Q: What does HISS+SOC give for CsLi$_{2}$Br$_{3}$ in P$\bar{4}$m2, No. 115?
A: The calculated band gap is 6.22 eV.

Task: estimate the DFT-r2SCAN result for PbLa2SnO6 in R3 (remark: without LO-TO splitting).
Answer: highest Γ-point phonon frequency 577 1/cm

Task: estimate the PET-OMAD-S (machine-learned potential) result for Hf$_{2}$MoSiC$_{4}$ in P3m1, No. 156.
Answer: formation energy per atom 0.07 eV per atom

In the lab, unstrained B2S3 (P21/c) shows a volume of 20.04 Å³/atom (diffraction).
Task: estimate the DFT (LDA) result for B$_{2}$S$_{3}$ in Cmc2$_{1}$, No. 36 (uniaxially strained by -0.5% along [100]).
Answer: cell volume per atom 13.5 Å^3/atom

Q: What does PET-OMat-S (machine-learned potential) give for ordered Sn$_{0.5}$Ge$_{0.5}$ in Pmna, No. 53?
A: The cell volume per atom is 29.9 Å^3/atom.

Task: estimate the DFT-HSE06 result for ordered Hg$_{0.25}$Mg$_{0.75}$S$_{0.5}$Te$_{0.5}$ in P3m1, No. 156.
Answer: calculated band gap 1.26 eV

Q: What does DFT (LDA) give for Ca$_{2}$HgF$_{6}$ in Immm, No. 71 (+2.4% (001) biaxial strain, out-of-plane dimension fixed)?
A: The calculated minimum direct band gap is 2.861 eV.

Task: estimate the DFT (LDA) result for MoAu2Cu in P4mm.
Answer: formation energy per atom 0.11 eV per atom

Task: estimate the DFT-r2SCAN result for Bi$_{2}$O$_{2}$Se in I4/mmm, No. 139 (uniaxially strained by -0.5% along [100]).
Answer: elastic strain energy 0.175 meV atom⁻¹ and axial stress under uniaxial loading (tensile positive) -0.621 GPa

Q: What does DFT-r2SCAN give for VO$_{2}$(R) ((110)-plane biaxial strain: +1.5%)?
A: The magnetic moment is 0.33 μB per atom.

Q: What does DFT-PBEsol give for Ba$_{2}$Ag$_{5}$BiSe$_{6}$ in C2/m, No. 12?
A: The calculated band gap is 0.84 eV.

Q: What does PET-OMAD-S (machine-learned potential) give for NbTi$_{3}$Ge$_{2}$ in I4mm, No. 107?
A: The min. optical phonon freq. at Γ (imag. as negative) is 113.2 1/cm.

Q: What does rVV10 give for MgSn$_{3}$O$_{4}$ in Amm2, No. 38 (remark: without LO-TO splitting)?
A: The highest Γ-point phonon frequency is 545 1/cm.

Q: What does DFT (LDA) give for Zn$_{2}$Ni$_{3}$As in R$\bar{3}$m, No. 166?
A: The calculated band gap is 0.00 eV.

Q: What does DFT-PBEsol give for BaV2O6 in C2/m?
A: The lattice parameter a is 11.75 Å, the unit-cell edge length b is 3.731 Å, the lattice parameter c is 7.452 Å, the volumetric mass density is 3.459 g/cm^3, the average nearest-neighbour interatomic distance is 1.813 Å and the angle β between the conventional lattice vectors a and c is 99.97 °.

Q: What does DFT-PBEsol give for SrMg2H6 in P4/mmm?
A: The min. optical phonon freq. at Γ (imag. as negative) is 164.4 1/cm.

Q: What does DFT-HSE06 give for ScAu2AgGa2 in P-3m1 (on the lattice of YAu2AgGa2)?
A: The calculated band gap is 0.00 eV.

Task: estimate the PET-OMAD-S (machine-learned potential) result for Ti$_{4}$AlSnC$_{2}$ in P$\bar{6}$m2, No. 187.
Answer: formation energy per atom -0.79 eV per atom

Task: estimate the CHGNet 0.3.0 (machine-learned potential) result for ordered MgSe$_{0.5}$Te$_{0.5}$ in P3m1, No. 156.
Answer: cell volume per atom 30.6 Å^3/atom

Q: What does DFT-r2SCAN give for BaPdO$_{3}$ in Pm$\bar{3}$m, No. 221?
A: The density of states within about 0.2 eV of the Fermi energy is 1.006 states/eV per atom and the E − E(P63mc) is 161.6 meV atom⁻¹.

Task: estimate the DFT-HSE06 result for Cu$_{2}$ZnSiS$_{2}$Te$_{2}$ in C2, No. 5 ((001)-plane biaxial strain: +1.5%).
Answer: lattice parameter a 12.67 Å, unit-cell edge length b 5.712 Å, lattice parameter c 5.525 Å, volumetric mass density 4.961 g/cm^3, average nearest-neighbour interatomic distance 2.336 Å and shortest Si–neighbor distance in the first coordination shell 2.175 Å

Task: estimate the LDA (VWN) result for Y2ScAlN4 in Pmmm.
Answer: calculated minimum direct band gap 0.295 eV

Q: What does optB88-vdW give for ordered Cd$_{0.8}$Zn$_{0.2}$Te in I$\bar{4}$m2, No. 119?
A: The cell volume per atom is 34.5 Å^3/atom.

Q: What does PBEsol on HSE06 bands + SOC give for ZnCdSSe in Pmm2?
A: The directionally averaged electron mobility at 300 K is 517.4 cm2/V·s and the hole mobility at 300 K averaged over x, y and z is 61.95 cm2/V·s.